Lattice constant a: calculated and measured

### GdCl3 (P63/m)
| source | value | notes |
|---|---|---|
| PBE | 7.563 Å | calculated |
| PBEsol | 7.319 Å | calculated |
| lab | 7.363 Å | Y(OH)3 type, 298 K |
| lab | 7.36 Å | hexagonal |

### SrMg2 (P63/mmc)
| source | value | notes |
|---|---|---|
| LDA | 6.341 Å | calculated |
| lab | 6.426 Å | C14 |
| lab | 6.439 Å | MgZn2 type (C14) |
| lab | 6.43 Å | C14 (MgZn2 type) |
| lab | 6.484 Å | - |

### Zn4ScAlO7 (P63/mmc)
| source | value | notes |
|---|---|---|
| r²SCAN | 3.224 Å | calculated |
| lab | 3.243 Å | (1,4)-type |

### LiRuGa2 (Fm-3m)
| source | value | notes |
|---|---|---|
| r²SCAN | 6.001 Å | calculated |
| PBE | 6.07 Å | calculated |
| PBEsol | 5.983 Å | calculated |
| lab | 6.077 Å | diffraction |

### ThCo2Si2 (I4/mmm)
| source | value | notes |
|---|---|---|
| PBEsol | 3.988 Å | calculated |
| lab | 4.015 Å | diffraction |

### EuZn2Sn2 (P4/nmm)
| source | value | notes |
|---|---|---|
| PBE+U | 4.684 Å | calculated |
| PBEsol | 4.528 Å | calculated |
| lab | 4.528 Å | X-ray diffraction |

### TmMn6Sn6 (P6/mmm)
| source | value | notes |
|---|---|---|
| PBE | 5.439 Å | calculated |
| lab | 5.518 Å | - |

### C14 Laves phase Na2Ba
| source | value | notes |
|---|---|---|
| r²SCAN | 7.405 Å | calculated |
| lab | 7.393 Å | diffraction |

### vacancy-ordered double perovskite Cs2PdBr6 (Fm-3m)
| source | value | notes |
|---|---|---|
| PBEsol | 10.57 Å | calculated |
| lab | 10.62 Å | - |
| lab | 10.64 Å | K2PtCl6 type |

### Ca3ZnMnO6 (R-3c)
| source | value | notes |
|---|---|---|
| PBE+U | 9.213 Å | calculated |
| lab | 9.133 Å | 25 K, neutron powder diffraction |

### CsCl-type CdLa (Pm-3m)
| source | value | notes |
|---|---|---|
| r²SCAN | 3.933 Å | calculated |
| PBEsol | 3.861 Å | calculated |
| lab | 3.91 Å | CsCl type (B2) |
| lab | 3.904 Å | CsCl type, 298 K |

### gamma-Ni31Si12
| source | value | notes |
|---|---|---|
| r²SCAN | 6.596 Å | calculated |
| PBE0 | 6.568 Å | calculated |
| PBEsol | 6.591 Å | calculated |
| lab | 6.671 Å | hexagonal, X-ray diffraction |
| lab | 6.667 Å | γ, Ni31Si12 type |

### tetragonal ZnV2O4
| source | value | notes |
|---|---|---|
| PBE | 5.913 Å | calculated |
| PBEsol | 5.84 Å | calculated |
| lab | 5.953 Å | 1.8 K, neutron powder diffraction |

### B2 BeNi
| source | value | notes |
|---|---|---|
| PBEsol | 2.584 Å | calculated |
| r²SCAN | 2.588 Å | calculated |
| PBE | 2.611 Å | calculated |
| lab | 2.621 Å | CsCl type |
| lab | 2.608 Å | CsCl type (B2) |

### Li2TiF6 (P-31m)
| source | value | notes |
|---|---|---|
| PBEsol | 4.876 Å | calculated |
| r²SCAN | 4.856 Å | calculated |
| lab | 4.88 Å | Li2ZrF6 type, high-pressure phase |

### RbDyO2 (R-3m)
| source | value | notes |
|---|---|---|
| PBEsol | 3.461 Å | calculated |
| lab | 3.48 Å | α-NaFeO2 type |